How well do first-principles methods describe TlCrP2O7 (P21/c)?

### Volume
| source | value | notes |
|---|---|---|
| r2SCAN+U | 13.35 Å³/atom | calculated |
| expt. | 13.25 Å³/atom | diffraction |